DFT results

Q: What does optB88-vdW give for a neutral Pd vacancy (site 3 of 3) in Pd5PtSr4P6 (#71) (32 atoms per supercell, pure elements as reference) (remark: doubtful: it includes the strain energy of another functional's geometry)?
A: The formation energy is 0.93 eV.

Q: What does DFT-HSE06 give for Ti2CPb (#12)?
A: The bulk modulus is 127 GPa.

Q: What does DFT-r2SCAN give for a neutral P vacancy (4-fold site) in AlBP2 (#31) (calculated in a cell of 32 atoms)?
A: The largest shift of a host atom is 0.378 Å.

Task: estimate the HSE06+BSE result for a sheet of PbClI (P3m1) (2 layers).
Answer: binding energy of the lowest direct exciton 0.553 eV and energy of the lowest bright exciton 3.200 eV

Task: estimate the DFT-PBEsol result for the (110) surface of TiCoNiCu (P4mm) (6.3 Å film).
Answer: mean distance to the nearest neighbour 2.411 Å, distance between the film's outermost nuclei 4.255 Å and shortest distance between two atoms 2.351 Å

Task: estimate the DFT-HSE06 result for a Bi dopant on a Si site in PbPt5Si (#123) (1 in every 4 substituted).
Answer: substitution energy 3.53 eV

Task: estimate the DFT-PBEsol result for Ag5Ti2 (#139).
Answer: density of states within about 0.2 eV of the Fermi level 0.384 states/eV per atom

Task: estimate the SevenNet-l3i5 (machine-learned potential) result for α-manganous sulfate.
Answer: volume 12.7 Å³/atom
Measurements on it find a volume of 12.09 Å³/atom (diffraction).